1. orthorhombic Mo1 P2 in Cmc2_1: HSE06 hybrid DFT volume 14.4 Å³ per atom
2. La5P4Sb in Immm: DFT (PBEsol) volume 28.0 Å³ per atom
3. monoclinic H2 K1 O3 P1 S1 in Cm: vdW-DF volume 15.0 Å³ per atom; vs measured: volume 14.40 Å³/atom (293 K, diffraction)
4. tetragonal Fe1 Mn4 Ni4 Pt1 in P4/m: DFT (PBEsol) volume 12.2 Å³ per atom
5. rhombohedral Pd1 Ta1 in R-3m: HSE06 hybrid DFT volume 16.3 Å³ per atom
6. triclinic C16H22Br6F2N2Sn in P-1: r2SCAN+D3(BJ) volume 12.3 Å³ per atom; vs measured: volume 12.91 Å³/atom (296 K, diffraction)
7. trigonal Pd1 Se1 Sn1 Te3 in P3m1: DFT (PBEsol) volume 25.5 Å³ per atom
8. tetragonal In1 Pd6 Te1 in P4/mmm, uniaxial [110] strain of +2%: optB88-vdW volume 17.2 Å³ per atom
9. orthorhombic ordered In0.5Ga0.5N in Cmmm: r2SCAN meta-GGA volume 11.5 Å³ per atom
10. trigonal Bi1 F1 S1 in P3m1: rev-vdW-DF2 volume 20.6 Å³ per atom
11. triclinic C7H10O5 in P1, P = 3 GPa: rVV10 volume 7.3 Å³ per atom; vs measured: C7H10O5 (P1) at ambient pressure: volume 8.71 Å³/atom (100 K, diffraction)
12. trigonal C4 Hf2 Si1 Zr1 in P3m1, P3m1 ordering, 30% unlike pairs: SevenNet-0 (machine-learned potential) volume 14.5 Å³ per atom
13. V5Pd in C2/m, -0.75% biaxial strain in the (001) plane: DFT (PBEsol) volume 13.1 Å³ per atom
14. hexagonal La5 Zn3 in P6_3/mcm: SevenNet-0 (machine-learned potential) volume 30.2 Å³ per atom
15. TaNb4 in C2/m: DFT (PBEsol) volume 17.5 Å³ per atom
16. orthorhombic Al1 Ce1 Ni1 Si3 in Cmcm: HSE06 hybrid DFT (remark: doubtful: it relaxed to a cell whose proportions differ from the given one's by over 8%) volume 16.3 Å³ per atom
17. cubic Ga1 Se1 in Fm-3m: SCAN+rVV10 volume 20.3 Å³ per atom; vs measured: Ga1 Se1 (P63/mmc): volume 24.13 Å³/atom (diffraction)
18. monoclinic C1 Cl3 F3 Ge1 in C2/m: r2SCAN+D3(BJ) volume 21.7 Å³ per atom
19. orthorhombic Na2 Pt1 S2 in Immm, uniaxial [010] strain of +0.8%: r2SCAN meta-GGA volume 19.9 Å³ per atom
20. Ca2ZrS2Se2 in I4/mmm, at 3 GPa: PET-MAD-S 1.6 (machine-learned potential) volume 24.8 Å³ per atom
21. tetragonal Ag1 Al1 Cu1 In1 S4 in I-4: r2SCAN meta-GGA volume 21.1 Å³ per atom
22. monoclinic C2 Li1 Se2 in C2/m: r2SCAN meta-GGA volume 21.1 Å³ per atom
23. MgZrAu in P-62m: MS0 (remark: doubtful: it relaxed to a cell whose proportions differ from the given one's by over 8%) volume 19.6 Å³ per atom
24. rhombohedral Al1 In6 Sb7 in R3m, uniaxial [0001] strain of -2%: PBEsol+D3 volume 33.4 Å³ per atom
25. hexagonal Al3 Pt2 in P6_3/mmc: r2SCAN meta-GGA volume 17.0 Å³ per atom
26. orthorhombic Al1 In5 P3 Sb3 in Amm2, uniaxial [010] strain of +0.8%: HSE06 hybrid DFT volume 24.1 Å³ per atom
27. tetragonal Al2 Ba2 O5 in P4/mmm: MACE-MPA-0 (machine-learned potential) volume 13.8 Å³ per atom
28. monoclinic C2 Cu1 N2 Se2 in C2/m: HSE06+D3(BJ) volume 17.6 Å³ per atom
29. cubic Au1 Na3 Te2 in I4_132, uniaxial [111] strain of +3.6%: MACE-MPA-0 (machine-learned potential) volume 31.6 Å³ per atom
30. orthorhombic C4 Hf5 N1 in Immm: HISS volume 12.2 Å³ per atom
31. LaGa2 in P6/mmm, +1% uniaxial strain along [1-100]: HISS volume 24.0 Å³ per atom; vs measured: unstrained LaGa2 (P6/mmm): volume 23.79 Å³/atom (diffraction)
32. rhombohedral Al2 Cd3 O6 in R3m: DFT (PBEsol) volume 12.4 Å³ per atom